| crystal | space group | system | functional | remark | result | expt. |
|---|---|---|---|---|---|---|
| TiAs | No. 194 | - | r2SCAN | - | density of states within about 0.4 eV of the Fermi energy 0.486 states/eV per atom | - |
| hexagonal perovskite RbNiCl3 | - | substitutional Li on the Ni site, substituted fraction x = 1/6 | PBEsol | - | lattice constant a 6.850 Å; c-axis length 5.831 Å; doped-site bond distance d_avg, averaged over the 6 nearest neighbours 2.510 Å; relative change in volume per atom -0.651 % | - |
| cubic InP | No. 216 | - | revPBE+D3(BJ) | - | volume 25.6 A^3/atom | volume 25.27 Å³/atom (diffraction) |
| AuSn2 | No. 225 | (111) surface, 15.4 Å slab | PBEsol | - | work function Φ 4.12 eV | - |
| NaCuAs | No. 194 | neutral Na monovacancy, 24-atom cell, μ_i = μ_i(pure element) | PET-MAD-S 1.6 (machine-learned potential) | - | E_f 2.36 eV | - |
| CdO | No. 225 | (001) surface, 12.0 Å slab | PBE | - | E_surf 0.54 J m⁻² | CdO (Fm-3m): mean surface energy 0.5 J/m² (rough surface enthalpy from heat of dissolution of powder, heat of solution calorimetry) |
| SrCuP | P63/mmc | Ni substituting for Cu, 25% Ni | PBEsol | - | lattice constant a 4.006 Å; c-axis length 8.561 Å; doped-site bond distance d_avg, averaged over the 3 nearest neighbours 2.313 Å; relative change in volume per atom -1.098 % | - |
| ordered W0.5Mo0.5Se1.75Te0.25 | No. 6 | neutral Se monovacancy (site 6 of 7), 24-atom cell, μ_i = μ_i(pure element) | PET-OMat-S (machine-learned potential) | doubtful: it includes the strain energy of another functional's geometry | E_f 2.87 eV | - |
| CdI2-type PdTe2 | - | (10-10) surface, 14.2 Å slab | PBE | - | work function Φ 4.79 eV | - |
| B20 RhGe | No. 198 | - | r2SCAN+SOC | doubtful | density of states within about 0.4 eV of the Fermi energy 0.274 states/eV per atom | - |
| ordered Sn0.5Si0.5O2 | No. 65 | (010) surface, 6.4 Å slab | HSE06@PBE | - | IP 8.85 eV | - |
| Sr | No. 229 | (110) surface, 6.6 Å slab | PW91 | doubtful | density of states within about 0.2 eV of the Fermi energy 1.136 states/eV per atom | - |
| ordered In0.5Ga0.5Se0.25S0.25Te0.5 | - | isolated sheet | HSE06@PBE | doubtful | IP 5.78 eV | - |
| ordered CdS0.5Se0.25Te0.25 | No. 6 | neutral antisite Cd on the Te sublattice, 32-atom cell, μ_i = μ_i(pure element) | PBEsol | - | E_f 2.39 eV | - |
| Ni2GeSi | Pmc21 | (010) surface, 5.6 Å film | r2SCAN | doubtful: it includes the strain energy of another functional's geometry | E_surf 2.13 J m⁻² | - |
| Zr2CN | No. 166 | substitutional Si on the C site, substituted fraction x = 1/8 | r2SCAN+SOC | doubtful: it includes the strain energy of another functional's geometry | substitution energy 3.53 eV | - |
| Cd10SSe9 | P1 | neutral Se interstitial, 40-atom cell, from the pure elements | PET-OMat-S (machine-learned potential) | - | E_f 1.45 eV | - |
| BiSbAs2O10 | No. 2 | neutral O monovacancy (site 3 of 5), 28-atom cell, μ_i = μ_i(pure element) | SevenNet-l3i5 (machine-learned potential) | - | E_f 0.22 eV | - |
| Mg3Zn5O8 | Amm2 | neutral O vacancy (site 5 of 5), 32-atom cell, from the pure elements | MACE-MPA-0+D3(BJ) (machine-learned potential) | - | E_f 4.84 eV | - |
| Nb4TaC2N3 | No. 6 | - | PET-MAD-S 1.6 (machine-learned potential) | - | G_VRH 180.7 GPa; VRH-averaged elastic modulus E 440.7 GPa; highest zone-center phonon frequency of the computed cell 616.8 cm⁻¹; energy relative to the composition-weighted average of Nb4TaN5 and Nb4TaC5 in their Amm2 forms -70.18 meV per atom | - |
| B2 CoFe | Pm-3m | (110) surface, 9.9 Å film | vdW-DF | - | magnetization M 2.27 μB per atom | - |
| ordered Ge0.75Si0.25 | No. 115 | neutral Ge monovacancy (next to 4 Ge), 32-site supercell, μ_Ge at the Ge-rich limit | r2SCAN | doubtful: it includes the strain energy of another functional's geometry | E_f 3.15 eV | - |
| Mg2Be4P3N | No. 8 | (010) surface, 5.3 Å slab | PBEsol | - | mean nearest-neighbour distance 1.984 Å; slab thickness between the outermost nuclei 3.987 Å; shortest interatomic distance 1.618 Å | - |
| AuCu2Sn | No. 40 | (100) surface, 8.7 Å slab | PBEsol | - | work function Φ 4.59 eV | - |